C6H4N6O8Pb3 (C2/c): theory against experiment

Volume
- calculated, r2SCAN+rVV10: 11.01 Å³/atom
- expt.: 11.36 Å³/atom (293 K, diffraction)